Computed values

[r2SCAN+rVV10] monoclinic Na7Co2O6 (C2/c, #15) (remark: in its own antiferromagnetic order): magnetization M = 0.00 μ_B/atom
[HSE06] monoclinic RbBa2P5O15 (Pc, #7): theoretical minimum direct energy gap = 7.14 eV
[r2SCANh] vacancy-ordered double perovskite Rb2TeBr6: a = 10.858 Å; vs experimental value: a = 10.713 Å (X-ray diffraction)
[SCAN] β-KBH4: V/N = 11.8 Å³/atom; vs experimental value: volume 12.01 Å³/atom (diffraction)